At the SOGGA11 level, CH3I in P21/c, #14 (remark: doubtful: it includes the strain energy of another functional's geometry) shows a heat of formation of 0.04 eV atom⁻¹.
According to BLYP, KFeP in P4/nmm, #129 (at 1.5 GPa) has a density of electronic states g(E) within roughly 0.2 eV on either side of the Fermi level of 0.551 states/eV per atom.
At the HSE06 level, Be2Mg5S4Se3 in R3m shows a computed minimum vertical band gap of 3.711 eV.
According to HSE12, HfZr3STe7 in P3m1, #156 (at 6 GPa) has a computed band gap of 0.00 eV.
According to vdW-DF3-opt1, C4H5NO4Se in P-1, #2 (uniaxially strained by +2.4% along [010]) has a computed band gap of 2.48 eV.
At the HSE06 level, Cr4BC in I422 (+1.6% biaxial strain in the (001) plane) shows a density of electronic states g(E) within roughly 0.2 eV on either side of the Fermi level of 0.487 states/eV per atom.
According to Stillinger-Weber (force field), metacinnabar (HgS) (uniaxially strained by +1.2% along [110]) has a volume per atom of 25.2 Å3/atom. When unstrained HgS (F-43m) is measured, the volume is 25.05 Å³/atom (diffraction).
According to rVV10, Mo2V2S3Te5 in P3m1, #156 has a net magnetic moment μ of 0.14 Bohr magnetons per atom.